Simulation summary

2H-gallium phosphide, at 6 GPa; LDA; theoretical minimum direct energy gap: 1.445 eV [lab value: GaP (P63mc): band gap = 2.19 eV (nanostructure, film, 10 K, photoluminescence excitation)]